First-principles data

crystal, space group, case, theory, remark, result, measured
V4MoRh5, P4/mmm, "Nb substituting for V (site 2 of 2), 25% Nb", MGGAC, -, electronic density of states near the Fermi level (within about 0.4 eV) 0.939 states/eV per atom, -
monoclinic wolframite NbScO₄, -, "vanadium substitutional on Nb, 1/8 substitution", r²SCAN+rVV10, -, computed largest E_g near the Fermi energy 2.956 eV; computed energy gap between occupied and unoccupied states 2.956 eV, "undoped NbScO4 (monoclinic wolframite-type, P2/c): band gap 4.8 eV (powder, UV-vis diffuse reflectance)"
Al₈Mn₄Y, "I4/mmm, #139", "neutral missing Mn atom (v_Mn), 26 atoms per supercell", r²SCAN+rVV10, -, electronic density of states near the Fermi level (within about 0.4 eV) 0.635 states/eV per atom, -
Zn₈Ag₂Ir, "Immm, #71", -, r²SCAN+SOC, -, electronic density of states near the Fermi level (within about 0.4 eV) 0.245 states/eV per atom, -
Zn₅Cd₂S₇, "R3m, #160", "neutral H interstitial (Hᵢ), 42-atom supercell, elemental reference states", LDA, doubtful: it includes the strain energy of another functional's geometry, energy of formation 1.84 eV, -
ordered Cd₀.₂₅Zn₀.₇₅S₀.₅Se₀.₅, "Cm, #8", "(010) surface, 5.9 Å thin film", r²SCAN, -, surface formation energy 0.47 J m⁻², -
Cd₂Sr₃P₄, "C2/m, #12", "(010) surface, 4.3 Å thin film", GGA-PBEsol, -, VBM depth below vacuum 3.11 eV, -
NdCu2In, Fm-3m, -, MS-B86bl, -, net magnetic moment μ 0.84 μB/atom, -